Computed values

In experiments on FeNi3 (Pm-3m), the volume is 11.14 Å³/atom (diffraction). Within PET-OMat-S (machine-learned potential), awaruite (FeNi3) is found to have a volume of 11 Å³ per atom.

In experiments on SiS2 (Ibam), the volume is 24.65 Å³/atom (diffraction). orthorhombic silicon(IV) sulfide was studied in PET-MAD-S 1.6+D3(BJ) (machine-learned potential), where its volume equals 25 Å³ per atom.

Lu1 S2 Se2 Ta1 [Pm] was studied in PBE+D3(BJ), where its volume equals 23 Å³ per atom.

Within PET-OMat-S (machine-learned potential), Pd1 Pt1 Si4 [R-3m] is found to have a volume of 16 Å³ per atom.

In2GaAlN4 [Cm] was studied in DFT (LDA), where its volume equals 13 Å³ per atom.

Experimentally, PbS (Fm-3m) has a volume of 25.98 Å³/atom (200 K, diffraction). Within PET-OMat-S (machine-learned potential), rocksalt lead monosulfide is found to have a volume of 27 Å³ per atom.

When In3 Ni2 (P-3m1) is measured, the volume is 17.65 Å³/atom (diffraction). In3 Ni2 [P-3m1] was studied in PET-OMat-S (machine-learned potential), where its volume equals 18 Å³ per atom.

In the lab, SiC (R3m) shows a volume of 10.33 Å³/atom (diffraction). SiC [P63/mmc] was studied in MACE-MPA-0 (machine-learned potential), where its volume equals 9 Å³ per atom.